Simulation summary

| Formula | Space group | System | measured | Method | Remark | Result |
|---|---|---|---|---|---|---|
| orthorhombic antimony selenide | Pnma | free-standing 2D crystal, 3-layer slab | Sb2Se3 (orthorhombic, Pbnm setting, Pnma): ionisation energy = 5.13 eV ((100) face, XPS valence band edge and secondary electron cut-off) | r2SCAN+D4 | - | valence band maximum below the vacuum level 5.14 eV |
| monoclinic Si₂CGe(010) surface | Cm | slab thickness = 5.2 Å | - | LDA | - | E_vac − E_F 5.14 eV |
| Sb4S3Se3 | Pmn21 | sheet, 1 layer | - | PBE0@PBE | doubtful | valence band maximum below the vacuum level 6.17 eV |
| Zn2Ga3AlO8 | R-3m | - | - | BLYP | doubtful: it includes the strain energy of another functional's geometry | formation energy from the elements -2.11 eV/atom |
| MnP-type NiSi | Pnma | (001) surface, 11.2 Å film | - | LDA | doubtful: it includes the strain energy of another functional's geometry | surface energy σ 2.38 J m-2 |
| orthorhombic W₂Mo | Cmme | - | - | PET-MAD-S 1.6 (machine-learned potential) | - | volume 15.9 Å³/atom |
| orthorhombic ordered MoS₁.₅Se₀.₅ | Imm2 | substitutional iron impurity at the molybdenum site (next to 2 S and 4 Se), substitution level 1/8 | - | r2SCAN+D3(BJ) | - | net spin magnetization integrated over the cell 2 μ_B; maximum atom-resolved spin moment 2.416 μ_B |
| CdCl2-type cobalt chloride | - | free-standing 2D crystal, 2-layer slab | - | r2SCAN+rVV10 | - | maximum atom-resolved spin moment 2.625 μ_B |
| rhombohedral ordered Zn₀.₂₅Cd₀.₇₅Te₀.₂₅Se₀.₇₅ | R3m | - | - | WC | doubtful: it includes the strain energy of another functional's geometry | formation energy from the elements -0.51 eV/atom |
| A15 Nb3Ge | Pm-3n | - | a = 5.174 Å (A15) | PBEsol | - | a-axis lattice constant 5.100 angstrom |
| InGaN2 | Cm | (010) surface, 5.0 Å film | - | SCAN | doubtful: it includes the strain energy of another functional's geometry | surface energy σ 1.69 J m-2 |
| orthorhombic MoCoSi | Pnma | - | - | PBE | - | volume 12.6 Å³/atom |
| CoPd | Pmmm | (110) surface, 8.5 Å film | - | optB88-vdW | - | total magnetic moment per atom 1.05 μB per atom |
| w-boron nitride | P6₃mc | substitutional sulfur impurity at the nitrogen site, substitution level 1/36 | - | r2SCAN+rVV10 | - | ΔE_sub 9.07 eV |
| monoclinic YScN₂(010) surface | C2/m | slab thickness = 6.6 Å | - | HSEsol | - | calculated electronic band gap 1.90 eV |
| monoclinic TiNb₂TaC₄ | P2/m | - | - | r2SCAN | - | a-axis lattice constant 5.432 angstrom; b 3.142 angstrom; lattice parameter c 5.445 angstrom |
| β-Ge3N4 | P63/m | (0001) surface, 7.7 Å film | - | PBE | doubtful: it includes the strain energy of another functional's geometry | surface energy σ 1.95 J m-2 |
| MnBi | P63/mmc | (11-20) surface, 8.3 Å film | - | PBEsol | - | E_vac − E_F 4.03 eV |
| GaAlN2 | P3m1 | (11-20) surface, 7.9 Å film | - | HSE06@PBE | - | valence band maximum below the vacuum level 6.57 eV |
| awaruite (Ni₃Fe) | - | substitutional cobalt impurity at the iron site, substitution level 1/8 | - | PBEsol | - | electronic DOS in a window of about ±0.4 eV centered on the Fermi energy 0.956 states/eV per atom; near-E_F spin polarization -62.17 %; net spin magnetization integrated over the cell 37.88 μ_B; maximum atom-resolved spin moment 2.932 μ_B |
| trigonal Sc₂GaN₃ | P3̄m1 | substitutional cadmium impurity at the gallium site, substitution level 1/4 | - | PBE | doubtful | net spin magnetization integrated over the cell 0.273 μ_B; maximum atom-resolved spin moment 0.027 μ_B |
| monoclinic Ga₄Al₂SbP₂N₃ | Pm | - | - | PBEsol | - | formation energy from the elements -0.30 eV/atom |
| PdGa5 | I4/mcm | neutral Ga vacancy (9-fold site), 24-atom cell, Pd-rich | - | PET-OMAD-S (machine-learned potential) | - | ΔE_f 0.27 eV |
| monoclinic Ni₃Al₄(001) surface | C2/m | slab thickness = 4.5 Å | - | AM05 | - | electronic DOS in a window of about ±0.2 eV centered on the Fermi energy 0.598 states/eV per atom |